First-principles data

BeGeN2 (Pna2_1, no. 33) by r2SCAN meta-GGA => electronic permittivity by r2SCAN 4.92
V3N2 (R-3c, no. 167), N_{i} by r2SCAN meta-GGA => binding energy of one added N atom 0.75 eV, volume that one added N atom takes up 3.2 Å³, change of the cell's net moment with one N atom added 0.00 μB
MgZnSe2 (P-4m2, no. 115), (1 1 3) surface plane by r2SCAN+rVV10 => surface energy 0.73 J/m2
AgZnInSe3 (C2221), (010) surface by r2SCAN+rVV10 => surface energy 0.56 J/m2
GeSe3 (P2_1/m, no. 11) by r2SCAN+rVV10 => volume 24.7 Å³/atom
Ba2RuO3 (Immm, no. 71) by HSE06 hybrid DFT => computed band gap 1.60 eV
Mg4TiN4 (P-1, no. 2), O_{N} by a hydrogen-like model (on r2SCAN+rVV10's band mass) (remark: a hydrogen-like estimate) => defect's deepest level by HSE06, from the nearer band edge 0.04 eV, dopant donor level below the conduction-band bottom, by HSE06 0.04 eV
kotulskite (PdTe) (P63/mmc) by DFT-LDA => volume 20.5 Å³/atom; vs measured: volume = 21.17 Å³/atom (diffraction)
Fe5GeB2 (I4/mcm, no. 140), H_{i} by r2SCAN meta-GGA => binding energy of one added H atom -0.25 eV, volume that one added H atom takes up 1.6 Å³
Nb3AlC (Cmcm), pH: 7 by a Pourbaix diagram (r2SCAN, with tabulated energies of ions and oxides) => driving force to decompose in water at pH 7 and 1.23 V 7.52 eV per atom, share of its atoms other than O and H that dissolve or leave as gas at pH 7 and 1.23 V 20 %, volume of the solids with oxygen that it turns into at pH 7 and 1.23 V, over its own 2.1
Ni3Sn-type LaAl3 by r2SCAN meta-GGA => density 4.07 g/cm³, energy above competing phases -29 meV/atom, cohesive energy 4.16 eV/atom, states at Fermi level 0.34 per eV per atom; vs measured: density = 4.12 g/cm³ (X-ray density)
Ti7SnO16 (P1, no. 1), (0 1 -2) surface plane by r2SCAN meta-GGA => surface energy 1.11 J/m2
β-USi2 (P6/mmm) by r2SCAN meta-GGA => formation energy -0.43 eV/atom; vs measured: USi2 (I41/amd): formation enthalpy = -128.1 kJ/mol (tellurium reaction calorimetry)
Zr5Sn5O14 (P1, no. 1) by r2SCAN+U+rVV10 => formation energy -2.62 eV/atom
Cs2Sb3Te6 (C2/m, no. 12), (1 3 1) surface plane by r2SCAN+rVV10 => surface energy 0.24 J/m2
CuGa2Te4 (I-42m) by r2SCAN+rVV10 => formation energy -0.28 eV/atom
CsTlF4 (Pbcm, no. 57) by r2SCAN meta-GGA => net magnetic moment 0.00 μB/atom
ErMo2Al4 (I4/mmm) by r2SCAN meta-GGA => volume 17.0 Å³/atom
Zr3GeO8 (I-42m, no. 121), (1 1 2) surface plane by r2SCAN meta-GGA => surface energy 1.52 J/m2
CaAl2O4 (P6322) by G0W0@r2SCAN => computed band gap by G0W0 6.07 eV
Cu2HgIn2S5 (C222_1, no. 20) by r2SCAN meta-GGA => electronic permittivity by r2SCAN 10.97
Zr2TaB6 (P6/mmm, no. 191), (10-10) surface plane by r2SCAN meta-GGA => surface energy 2.72 J/m2
Ag16BiMg7O32 (I-4, no. 82) by DFT (PBEsol) => volume 11.5 Å³/atom
Ag2HgGeTe2Se2 (C2, no. 5) by r2SCAN+rVV10 => formation energy -0.15 eV/atom